Calculated properties

orthorhombic PtSi in Pnma, (010) surface, 3.6 Å film by PBE -> surface energy 1.1 J/m2
ScGaAl2N4 in Pm, neutral N interstitial, 32-atom cell, from the pure elements by r2SCAN+D3(BJ)-ATM (remark: doubtful: it includes the strain energy of another functional's geometry) -> E_form 3.0 eV
SrBaSb6 in P4/mmm by LDA (VWN) (remark: doubtful) -> density of states N(E) averaged over approximately EF ± 0.4 eV 0.598 states/eV per atom
WTaSSe3 in P3m1, Sb_W center, 1 in 4 by rVV10 -> ΔE_sub 3.4 eV
Nb2HfSrO8 in Cm by PBEsol -> crystallographic density Dx 6.038 g cm⁻³, average nearest-neighbor distance ⟨dNN⟩ 1.959 Å, lattice constant a 14.97 Å, b-axis lattice constant 3.840 Å, unit-cell parameter c 5.558 Å, β (conventional cell) 93.42 degrees
ZnMgO2 in Pm, Cu_Mg center (site 3 of 3), 1 in 6 by r2SCAN -> cell spin magnetic moment 1 Bohr magnetons, max. atomic spin moment ms 0.667 Bohr magnetons
Bi2Sb2Se3Te3, two-dimensional crystal by PBEsol -> calculated maximum gap around the Fermi energy 0.822 eV, calculated E_LUMO − E_HOMO 0.822 eV
SnRh2 (010) in Pnma, 4.2 Å film by PBEsol -> WF 4.7 eV
Si5GeN8 in I-4 by HSEsol (remark: doubtful: it includes the strain energy of another functional's geometry) -> energy of mixing ΔE_mix (reference states: Si3N4 and Ge3N4, both in space group I-43d) 3.719 meV atom⁻¹
AlGa4P5 in Imm2 by r2SCAN -> lattice constant a 3.860 Å, b-axis lattice constant 19.30 Å, unit-cell parameter c 5.456 Å
NaLiSrGeS4 in I-4 by PBEsol -> volume 22 Å^3/atom
hexagonal antiperovskite Ba3NaN, O_N center, 1 in 6 by PBEsol -> ΔE_sub -3.2 eV
Ni2GeSi in Pmn21 by PBE -> formation energy per atom -0.4 eV/atom
HgKSb in P63/mmc by PBEsol -> volume 34 Å^3/atom
AuScGe in P63mc by SevenNet-0 (machine-learned potential) -> volume 19 Å^3/atom; vs measured: volume = 18.34 Å³/atom (diffraction)
α-germanium selenide, two-dimensional crystal, 2 layers by HSE06@PBE -> calculated energy band gap 1.5 eV; vs measured: GeSe (Pnma): band gap = 1.26 eV (nanostructure, 4 layers, diffuse reflectance)
rosiaite-type calcium metaantimonate (11-20), 7.9 Å film by HSE06@PBE -> calculated energy band gap 3.4 eV; vs measured: bulk CaSb2O6 (P-31m): band gap = 5.0 eV (powder, optical)
MoWTaN3 in P3m1, v_N[0] center (next to 3 Ta and 3 W), 24-atom cell, from the pure elements by PET-OMat-S (machine-learned potential) -> E_form 1.9 eV
HfSiC2 (11-20) in R3m, 6.6 Å film by r2SCAN -> ionization energy 3.9 eV
Ni2PAs in P-6m2, (11-20) surface, 3.5 Å film by LDA -> surface energy 1.0 J/m2
molybdenum ditelluride (MoTe2), two-dimensional crystal by r2SCAN -> density of states N(E) averaged over approximately EF ± 0.4 eV 0.228 states/eV per atom
Bi2Ca (001) in Cmcm, 11.3 Å film by revPBE+D3(BJ) -> WF 3.7 eV
γ-CuBr in F-43m by GFN1-xTB (tight binding) -> volume 24 Å^3/atom; vs measured: volume = 23.03 Å³/atom (diffraction)
MoSeTe in P-3m1, As substituting for Se, 1 in 8 by rev-vdW-DF2 -> ΔE_sub 1.2 eV
Zn3CdO4 in P-4m2, Zn_i[0] center, 32-atom cell, from the pure elements by PET-OMAD-S (machine-learned potential) -> E_form 2.3 eV
GeSi3C3Sn in P3m1 by PET-OMat-S (machine-learned potential) -> B0 129 GPa
MoW3Ge3Si5 in Cm by PBE -> formation energy per atom -0.2 eV/atom
NiRuSi2, (110) surface slab, about 8 Å thick, with V for the outermost Ru by r2SCAN+rVV10 -> WF 4.5 eV
Ca6N2SbAs in Fm-3m by PBE (remark: doubtful) -> mean electronic dielectric constant ε∞ 10.51
W2Se3Te in Pmc21, sheet, 1 layer by r2SCAN -> calculated energy band gap 1.6 eV
HfZrGe2O8 in I-4, Al substituting for Ge (site 2 of 2), 1 in 4 by PET-OMat-S (machine-learned potential) -> ΔE_sub -1.4 eV
In2Ca4N in I41/amd, v_In[0] center, 28-atom cell, from the pure elements by LDA (remark: doubtful: it includes the strain energy of another functional's geometry) -> E_form 2.4 eV